Calculated properties

Calculations on BaSr3Ca12 [P4/mmm] with r²SCAN yield a mean Bader basin volume (Ba) of 42.7 Å³, a mean Bader basin volume (Sr) of 32.2 Å³ and a mean Bader basin volume (Ca) of 50.9 Å³.
With r²SCAN, we obtain for Zr3TaGa2 [#42] a volume of 19.3 Å³ per atom.
Calculations on P2Te [#12] with r²SCAN+rVV10 yield a mean Bader basin volume (P) of 19.8 Å³ and a mean Bader basin volume (Te) of 32.0 Å³.
With r²SCAN, we obtain for α-AgVO3 an elastic constant (C11) of 49.7 GPa, an elastic constant (C12) of 33.7 GPa, an elastic constant (C13) of 46.6 GPa, an elastic constant (C22) of 38.5 GPa, an elastic constant (C23) of 34.3 GPa and an elastic constant (C33) of 110 GPa.
With r²SCAN, we obtain for KBOF2 [#14] a volume of 13.2 Å³ per atom. In the lab, KBOF2 (P21/c) shows a volume of 13.36 Å³/atom (296 K, diffraction).
With r²SCAN + spin-orbit coupling, we obtain for Ca3SbP [#63] a valence spin splitting of 0.00 meV, a valence spin splitting coefficient α of 0.00 eV Å, a conduction spin splitting of 0.00 meV and a conduction spin splitting coefficient α of 0.00 eV Å.
Calculations on YIrIn4 [#51] with r²SCAN yield a reflectance (450 nm) of 58 %, a reflectance (550 nm) of 62 %, a reflectance (633 nm) of 62 % and a reflectance (650 nm) of 62 %.
With HSE, we obtain for C18H17FO4 [#2] a computed band gap of 2.54 eV.
With r²SCAN, we obtain for Cm4Si3S12 [#161] an electrons per atom (filled shells, Cm 6d) of 1.8, an electrons per atom (filled shells, Cm 5f) of 7.1, a band centre from the valence band top (filled shells, Cm 5f) of -2.59 eV, an electrons per atom (filled shells, Si 3p) of 2.2, an electrons per atom (filled shells, S 3p) of 4.6 and a band centre from the valence band top (filled shells, S 3p) of -2.32 eV.
With r²SCAN, we obtain for RaCuCmO2(BO3) [#100] a nearest neighbours (B–O) of 1.38 Å, a nearest neighbours (Cu–O) of 1.94 Å, a nearest neighbours (Cm–O) of 2.47 Å and a nearest neighbours (Ra–O) of 2.82 Å.
Calculations on YRu2Al10 [#63] with r²SCAN yield an absorption of a small sphere in water (400 to 700 nm) of 9.8 μm²/μm³ and an absorption of a small sphere in water (700 to 1350 nm) of 3.4 μm²/μm³.
Calculations on ReB2-type MnB2 [P63/mmc] with r²SCAN yield a net moment of 0.00 μB per atom. In experiments on MnB2 (AlB2 type, P6/mmm), the saturation moment per atom is 0.0833 μB (bulk magnetic measurements).
With r²SCAN, we obtain for RbKCd3O4 [Cm] a mean electron mass of 0.27 electron masses.
With r²SCAN, we obtain for Ba4RhTi3O12 [#156] a net moment of 0.05 μB per atom.
With r²SCAN+U, we obtain for 4H-BaCrO3 a plasma frequency of 1.40 eV, a rms Fermi velocity of 1.26 ×10⁵ m/s, a resistivity times mean free path of 35.3 ×10⁻¹⁶ Ω m², a lowest plasma frequency of 1.22 eV, a highest plasma frequency of 1.71 eV and a resistivity times mean free path along best axis of 27.5 ×10⁻¹⁶ Ω m².
With r²SCAN, we obtain for Sr3PtAg [P21/c] a mean Bader basin volume (Sr) of 25.8 Å³, a mean Bader basin volume (Pt) of 43.7 Å³ and a mean Bader basin volume (Ag) of 47.7 Å³.
With r²SCAN, we obtain for Ti6CrRu5 [#71] a states at the Fermi level per eV per atom of its element (Ti 3d) of 0.50, a states at the Fermi level per eV per atom of its element (Cr 3d) of 1.70 and a states at the Fermi level per eV per atom of its element (Ru 4d) of 0.20.
With r²SCAN, we obtain for Y2TaRu3 [#65] a unscreened plasma energy of free electrons of 4.72 eV, a least unscreened plasma energy over polarisations of 4.59 eV, a lowest plasmon of 12.08 eV, a sunlight absorbed by an opaque piece of 45 %, a daylight through a 10 nm film of 25 % and a width of hyperbolic range of 0.00 eV.
Calculations on Cu5AgAl2 [#55] with r²SCAN yield a wavelength (dip in reflectance) of 560 nm and a reflectance (dip in reflectance) of 42 %.
With r²SCAN shifted to the HSE06 gap, we obtain for Cs3In5Ga4 [#119] a computed onset above band gap of 0.20 eV, an onset of direct absorption at 10 per μm of 0.95 eV, a direct absorption at 589 nm of 70 per μm and an efficiency of an ideal solar cell 0.5 μm thick by direct absorption of 12.0 %.
With HSE, we obtain for Na3MnPu2Te6 [#12] a computed gap of one spin of 2.50 eV.
Calculations on Sr2Pd6Sb3 [P-62m] with r²SCAN yield a mean Bader basin volume (Sr) of 18.6 Å³, a mean Bader basin volume (Pd) of 21.8 Å³ and a mean Bader basin volume (Sb) of 24.9 Å³.
Calculations on CsPo2O6 [#227] with r²SCAN yield a states at the Fermi level per eV per atom of its element (Po 6p) of 0.008 and a states at the Fermi level per eV per atom of its element (O 2p) of 0.050.
Calculations on La3Mg3IrIn2 [#189] with r²SCAN yield a resistivity times mean free path along worst axis of 30.4 ×10⁻¹⁶ Ω m² and a spin polarisation of current of 8 %.